Computed values

Compound & Space group & System & Method & Remark & Result & experiment \\
\hline
HfTiPd2Cd2Zn2 & Pmm2 & 1 + 1 superlattice & PBE & doubtful: the average over energy may be far from the value at the Fermi level itself, and can even change the other way & electronic density of states near the Fermi level (within about 0.4 eV) 0.668 states/eV per atom & - \\
AlCo$_{2}$W & P4/mmm, No. 123 & - & PBEsol & - & calculated E$_{g}$ 0.00 eV & - \\
ReW$_{3}$ & P2/m, No. 10 & - & PBEsol & - & formation enthalpy 0.06 eV/atom & - \\
Mg3Zn3S2Se4 & P-4m2 & 1 + 1 superlattice & r2SCAN & - & harmonic average of the effective mass of holes over crystal directions 0.525 m_e & - \\
tetragonal Mg2Zn2SSeTe2 & P4mm, #99 & superlattice with 1/1 periodicity & LDA & doubtful: it includes the strain energy of another functional's geometry & formation enthalpy -0.64 eV/atom & - \\
SnPdZr & F$\bar{4}$3m, No. 216 & - & PBEsol & - & electron effective mass 0.52 m_e & - \\
tetragonal Pb4TeSSe2 & P4mm & superlattice with 1/1 periodicity & PBEsol & - & harmonic average of the effective mass of holes over crystal directions 0.209 m_e & - \\
Pb$_{2}$SeS & P4/nmm, No. 129 & 4 + 4 superlattice & PBE & - & calculated E$_{g}$ 0.41 eV & PbS0.5Se0.5 (alloy, Fm-3m): band gap 0.33 eV (300 K) \\